We ran PBE on hcp aluminum and found that its mean atomic volume is 16.6 Å3/atom. As measured, Al (Fm-3m) has a volume of 16.60 Å³/atom (diffraction).
When GaLi₂Rh in No. 216 (+3% biaxial (001) strain at constant perpendicular cell length) is calculated with PBEsol (remark: doubtful), the strain energy Es is 12.85 meV/atom.
We ran PBE on In4GaP2As3 in Imm2 and found that its mean atomic volume is 27.1 Å3/atom.
When NiGa₂S₄ (nickel gallium sulfide) in No. 12 (uniaxial strain ε = +1% along [010]) is calculated with rev-vdW-DF2, the mean atomic volume is 19.5 Å3/atom.